HSEsol predicts that Cs₂CaSnBr₆ in P2₁/c has a calculated band gap Eg of 3.86 eV. r²SCAN gives SrPbZr2S6 in Pmc21 a ΔEf of -1.70 eV per atom. Experimentally, K2NiP2 (Cmcm) has a volume of 24.76 Å³/atom (diffraction). r2SCANh gives K₂NiP₂ in Cmcm a volume of 24.4 A^3/atom. r2SCAN+U gives NaFe₂O₄ in I4̄ a ΔEf of -1.46 eV per atom.